First-principles data

With BLYP, we obtain for Ga2SnGeS6 in Fdd2, no. 43 a lattice parameter along the a axis of 7.512 angstrom, a lattice parameter b of 47.519 angstrom and a c-axis lattice parameter of 12.454 angstrom. Experimentally, it has a = 7.229, b = 45.366, c = 11.607 Å (298 K, diffraction, on the paper's own axes). With PBE, we obtain for alpha-diniobium carbide in Pnma, no. 62 a lattice parameter along the a axis of 10.963 angstrom. Calculations on orthoferrite SmFeO3 in Pnma, no. 62 with BLYP yield a lattice parameter along the a axis of 5.773 angstrom, a lattice parameter b of 7.806 angstrom and a c-axis lattice parameter of 5.452 angstrom. As measured, SmFeO3 (Pnma) has a = 5.592, b = 7.708, c = 5.399 Å (296 K, diffraction, on the paper's own axes). With revPBE+D3, we obtain for Fe2MnGa in Fm-3m, no. 225 a lattice parameter along the a axis of 5.629 angstrom. With rev-vdW-DF2, we obtain for LiCa3OsO6 in R-3c a lattice parameter along the a axis of 9.241 angstrom and a c-axis lattice parameter of 10.748 angstrom. When it is measured, a = 9.274, c = 10.78 Å (290 K, diffraction). With PBE, we obtain for Tl4CdI6 in P4/mnc, no. 128 a lattice parameter along the a axis of 9.486 angstrom and a c-axis lattice parameter of 9.932 angstrom. Experimentally, it has a = 9.222, c = 9.603 Å (diffraction). With vdW-DF2, we obtain for WCl4 in C2/m a lattice parameter along the a axis of 12.131 angstrom, a lattice parameter b of 6.656 angstrom, a c-axis lattice parameter of 8.279 angstrom and a unit-cell angle β of 131.04 deg. In the lab, it shows a = 11.782, b = 6.475, c = 8.062 Å (single crystal, single-crystal X-ray diffraction, on the paper's own axes). With vdW-DF-cx, we obtain for CsCdAuS2 in Cmme, no. 67 a lattice parameter along the a axis of 6.506 angstrom, a lattice parameter b of 13.833 angstrom and a c-axis lattice parameter of 6.065 angstrom. When it is measured, a = 6.583, b = 14.055, c = 6.037 Å (diffraction, on the paper's own axes).